{"compound": "anhydrite (CaSO₄)", "space_group": "Cmcm", "method": "AFQMC on the volume (with the RPA's size correction)", "volume by AFQMC [Å³ per atom]": 12.64, "correction by AFQMC to the volume [%]": 1.2, "bulk modulus by AFQMC [GPa]": 68, "experimental value": "volume = 12.73 Å³/atom (diffraction), bulk modulus = 54.38 GPa (anhydrite, 298 K)"}